When In2PSb (R3m, #160) (pressure: 8 GPa) is calculated with WC, the calculated bandgap is 0.00 eV.
When RuRhCo2Al4 (Pmm2) (+1.5% uniaxial strain along [001]) is calculated with DFT (PBEsol), the longest Co–neighbour distance in the first coordination sphere is 2.933 Å and the strain averaged over the two transverse directions is -0.336 %.
We ran DFT (PBE) on MoCoNiSi6 (Imm2) and found that its near-Fermi-level density of states (DOS, window half-width ≈ 0.2 eV) is 0.295 states/eV per atom.
We ran AM05 on Cu3In2AlO6 (C2/m, #12) and found that its calculated bandgap is 0.67 eV.
When NbS2 (P-3m1, #164) (+3% (0001) biaxial strain, out-of-plane dimension fixed) is calculated with GFN1-xTB (tight binding), the lowest Γ-point phonon frequency excluding acoustic modes (imaginary reported as negative) is 113.1 1/cm.
When TaNb2AsO10 (Pm) (at 12 GPa) is calculated with HSE06@PBE, the calculated lowest direct band-gap energy E_dir is 2.664 eV.
We ran PBE+D3(BJ) on Ga2TeSe (P-6m2, #187) (uniaxial strain ∥ [1-100]: -1.6%) and found that its lowest Γ-point phonon frequency excluding acoustic modes (imaginary reported as negative) is 20.37 1/cm.
When Hf2Ti3N5 (C2/m) is calculated with WC, the near-Fermi-level density of states (DOS, window half-width ≈ 0.2 eV) is 0.398 states/eV per atom.
When Zn2PI (R3m) is calculated with DFT (PBEsol), the unit cell dimension a is 4.030 Å, the c-axis lattice parameter is 21.43 Å, the D_calc is 4.772 g cm⁻³, the mean nearest-neighbour (NN) spacing is 2.393 Å, the smallest first-neighbour distance of zinc is 2.248 Å and the longest Zn–neighbour distance in the first coordination sphere is 2.328 Å.
When MgZnO2 (R3m, #160) (-1.2% isotropic strain within the (0001) plane) is calculated with r2SCAN meta-GGA (remark: doubtful), the directional harmonic mean hole mass ⟨1/mh*⟩⁻¹ is 0.844 mₑ.
We ran AM05 on R8 Ge (R-3, #148) and found that its V/N is 20.5 A^3/atom. In the lab, Ge (Fd-3m) shows a volume of 22.63 Å³/atom (298 K, diffraction).
We ran DFT-LDA on Sn3Ge3Si4 (Imm2, #44) (uniaxial strain ∥ [010]: -0.75%) and found that its V/N is 23.8 A^3/atom.
When HfZrW2Cr2 (Imm2, #44) is calculated with DFT (PBE) (remark: doubtful: it includes the strain energy of another functional's geometry), the formation enthalpy is -0.07 eV atom⁻¹.
When Ca3ZnMnO6 (R-3c, #167) is calculated with r2SCAN meta-GGA, the largest local magnetic moment (spin contribution) is 2.830 Bohr magnetons. Experimentally, it has an ordered moment of 2.36 μB (for Mn, at 5 K, by neutron diffraction, on a powder).
We ran DFT (PBE) on γ-Si3N4 and found that its calculated bandgap is 3.25 eV. In the lab, Si3N4 (Fd-3m) shows a band gap of 5.05 eV (γ, spinel, direct).
We ran DFT (PBEsol) on Al8C3Sn3 (C2/m, #12) (pressure: 7.5 GPa) and found that its V/N is 16.0 A^3/atom.